Simulation summary

MACE-MPA-0 (machine-learned potential) gives Sc8ZrN6 (R-3, no. 148) (under 4.5 GPa pressure) a volume per atom of 14 Å^3/atom.
rev-vdW-DF2 predicts that Sc2RuIr (Fm-3m, no. 225) has a volume per atom of 16 Å^3/atom.
PET-OMat-S (machine-learned potential) gives MgCd2SSe2 (Cmc21, no. 36) a volume per atom of 28 Å^3/atom.
PET-OMat-S (machine-learned potential) gives D019 Co3Mo a volume per atom of 11 Å^3/atom. As measured, it has a volume of 11.69 Å³/atom (diffraction).
GFN1-xTB (tight binding) gives C3Si5 (Pmm2, no. 25) a volume per atom of 14 Å^3/atom.
HSE06 predicts that Nb2RuCu3 (P63/mmc, no. 194) has a volume per atom of 14 Å^3/atom.
HSE06+D3 predicts that W3S2Se2Te2 (P3m1, no. 156) (under 1.5 GPa pressure) has a volume per atom of 21 Å^3/atom.
OFR2 gives Ir3Pt2Al5 (P4/mmm, no. 123) a volume per atom of 14 Å^3/atom.
SevenNet-0+D3(BJ) (machine-learned potential) gives LiHg2TlO4 (I-42m, no. 121) a volume per atom of 16 Å^3/atom.
PBEsol gives Nb5Ni2 (I4/mmm, no. 139) (under 8 GPa pressure) a volume per atom of 15 Å^3/atom.
r²SCAN+D3(BJ) gives In3Ga3AsN5 (Pm, no. 6) a volume per atom of 15 Å^3/atom.
PBEsol gives ordered Si0.1Ge0.9 (I-4m2, no. 119) a volume per atom of 22 Å^3/atom.
PBEsol gives Ti4NbN5 (I4/mmm) a volume per atom of 10 Å^3/atom.
LDA predicts that HfPdAuAl (F-43m, no. 216) has a volume per atom of 16 Å^3/atom.
HSE06+D3 predicts that C10H6O2 (P-1, no. 2) (under 0.5 GPa pressure) has a volume per atom of 10 Å^3/atom.
r²SCAN+rVV10+SOC gives C8H8Br4 (P21/c, no. 14) a volume per atom of 13 Å^3/atom. Experimentally, C8H8Br4 (P21/c) has a volume of 13.40 Å³/atom (173 K, diffraction).
SevenNet-0 (machine-learned potential) predicts that Sr3In2O5Se (P4/mmm, no. 123) has a volume per atom of 18 Å^3/atom.
PET-OMat-S (machine-learned potential) predicts that Ba2Mg4GaSn3 (P-4m2, no. 115) (+1% axial strain in the [001] direction) has a volume per atom of 29 Å^3/atom.
HSE06 gives barium chromate (I41/a, no. 88) a volume per atom of 16 Å^3/atom. As measured, BaCrO4 (Pnma) has a volume of 15.38 Å³/atom (diffraction).
rVV10 predicts that C4H9P7 (P21/m, no. 11) has a volume per atom of 15 Å^3/atom.
r2SCAN gives BaLaO6I (P312, no. 149) a volume per atom of 18 Å^3/atom.
HSE06 predicts that silver dicyanamide (Pnma, no. 62) (remark: doubtful: it relaxed to a cell whose proportions differ from the given one's by over 8%) has a volume per atom of 18 Å^3/atom. As measured, it has a volume of 14.53 Å³/atom (diffraction).
LDA gives CdHg4Se2Te3 (I-4m2) a volume per atom of 30 Å^3/atom.
r2SCAN predicts that Ag2CdSiSeTe3 (Cm) (P1 order with 50% unlike pairs) has a volume per atom of 30 Å^3/atom.